Calculated properties

| Formula | Space group | System | observed | Theory | Remark | Average volume per atom [Å³ per atom] |
|---|---|---|---|---|---|---|
| BaTaO$_3$ | P6$_3$/mmc, no. 194 | - | - | SevenNet-l3i5 (machine-learned potential) | - | 14.9 |
| purple plague (AuAl$_2$) | Fm$\bar{3}$m, no. 225 | - | volume 18.00 Å³/atom (diffraction) | MACE-MPA-0 (machine-learned potential) | - | 18.5 |
| ScGa$_2$AlSe$_6$ | R3, no. 146 | - | - | DFT-PBE | - | 22.7 |
| hexagonal Ge2Sb2Te5 | P-3m1 | - | - | rVV10 | - | 31.6 |
| Sr$_2$TiMnO$_6$ | P4/mmm, no. 123 | - | - | PET-OMat-S (machine-learned potential) | not the ground state | 12.0 |
| Ge3C5 | Cm | - | - | DFT (LDA) | - | 12.3 |
| Ga$_4$TeSe$_2$S | R3m, no. 160 | - | - | PBE+D3(BJ) | - | 24.9 |
| MnFe$_3$Ni$_4$ | I4/mmm, no. 139 | - | - | PET-OMat-S (machine-learned potential) | - | 11.3 |
| InAl2BP4 | P3m1 | - | - | DFT-PBEsol | - | 19.4 |
| Li$_2$TaSbO$_6$ | R$\bar{3}$, no. 148 | - | - | DFT-PBE | - | 10.8 |
| W$_2$CTa | R$\bar{3}$m, no. 166 | - | - | PET-OMAD-S (machine-learned potential) | - | 13.9 |
| GaN | P$\bar{6}$m2, no. 187 | - | GaN (P63mc): volume 11.52 Å³/atom (diffraction) | PET-OMat-S (machine-learned potential) | - | 10.3 |
| TaVO$_5$ | P2$_1$/m, no. 11 | pressurized to 5 GPa | TaVO5 (Pnma) at ambient pressure: volume 16.19 Å³/atom (diffraction) | MACE-MPA-0 (machine-learned potential) | - | 13.0 |
| Cu | Fm-3m | - | volume 11.79 Å³/atom (293 K, diffraction) | DFT-PBE | - | 11.8 |
| CsLiCoF$_4$ | P4/mmm, no. 123 | - | - | rVV10 | not the ground state | 16.3 |
| GeSnS$_3$Se | P3m1, no. 156 | ε$_{biax}$ = -3% in the (0001) plane | - | PET-MAD-S 1.6+D3(BJ) (machine-learned potential) | - | 21.2 |